Simulation summary

Sr2In2Bi (Cmmm) by DFT-r2SCAN -> mean atomic volume 32.6 Å^3/atom
TiAg6Al5 (Cmmm) by EAM (force field) -> mean atomic volume 16.9 Å^3/atom
orthorhombic In₂Al₂PAs₃ (Cmm2, no. 35), ε_biax = +3% in the (001) plane by DFT-HSE06 -> mean atomic volume 25.4 Å^3/atom
hexagonal Ni₇Ge (P6̄m2, no. 187), ε_biax = +1.2% in the (0001) plane by HISS (remark: doubtful: the cell isn't fully relaxed) -> mean atomic volume 12.3 Å^3/atom
monoclinic In₄Se₅S₃ (Cm, no. 8), ordered, space group Cm, 33% unlike pairs by r2SCAN+D3(BJ) -> mean atomic volume 24.8 Å^3/atom
SrMgSb (I4/mmm) by DFT-r2SCAN -> mean atomic volume 29.7 Å^3/atom
double perovskite Ba₂CdWO₆ by DFT-PBEsol -> mean atomic volume 14.5 Å^3/atom
Ti7Bi (I4/mmm), +1.5% biaxial strain in the (110) plane by DFT-r2SCAN -> mean atomic volume 18.6 Å^3/atom
rhombohedral CsSrCaO₆Br (R3, no. 146) by SevenNet-l3i5 (machine-learned potential) -> mean atomic volume 16.9 Å^3/atom
trigonal Pb₃Hg₅S₇Se (P3m1, no. 156) by DFT-r2SCAN -> mean atomic volume 29.7 Å^3/atom
cubic KNbO₃, at 16 GPa by DFT-r2SCAN -> mean atomic volume 11.9 Å^3/atom; vs expt.: KNbO3 (P4mm) at ambient pressure: volume = 12.98 Å³/atom (diffraction)
orthorhombic Co₃B₂ (Imma, no. 74) by MACE-MPA-0 (machine-learned potential) -> mean atomic volume 9.1 Å^3/atom
4H-Ag (P63/mmc) by DFT-r2SCAN -> mean atomic volume 17.3 Å^3/atom; vs expt.: volume = 18.04 Å³/atom (diffraction)
C14H10Cl4FeO2S7 (P-1) by vdW-DF-cx -> mean atomic volume 14.2 Å^3/atom; vs expt.: volume = 14.71 Å³/atom (296 K, diffraction)
tetragonal PbZn₄Te₅ (I4/mmm, no. 139) by DFT-r2SCAN -> mean atomic volume 26.0 Å^3/atom
δ-TaN, at 5 GPa by DFT-r2SCAN -> mean atomic volume 10.5 Å^3/atom; vs expt.: TaN (P6/mmm) at ambient pressure: volume = 11.28 Å³/atom (diffraction)
triclinic C₄H₂₀B₄Br₂N₂O₆ (P1̄, no. 2), at 3 GPa by HSE06+D3(BJ) -> mean atomic volume 8.3 Å^3/atom
rhombohedral Mg₃Hg₅S₈ (R3m, no. 160), at 2 GPa by DFT-HSE06 -> mean atomic volume 24.0 Å^3/atom
LiCuGeSe3 (P1) by DFT-HSE06 -> mean atomic volume 22.5 Å^3/atom
orthorhombic TiSi (Cmmm, no. 65), +1.5% [001] uniaxial strain by SG4 -> mean atomic volume 14.1 Å^3/atom
Ca2Au2Cu3 (C2/m), +2.4% uniaxial strain along [001] by SevenNet-0 (machine-learned potential) -> mean atomic volume 19.5 Å^3/atom
Pd2AuTl (P42/mmc), at 6 GPa by DFT-r2SCAN -> mean atomic volume 16.8 Å^3/atom
rhombohedral Mg₂Zn₅S₅Se₂ (R3m, no. 160) by PET-OMat-S (machine-learned potential) -> mean atomic volume 22.0 Å^3/atom
tetragonal LaFeSi (P4/nmm, no. 129) by r2SCAN+SOC -> mean atomic volume 20.1 Å^3/atom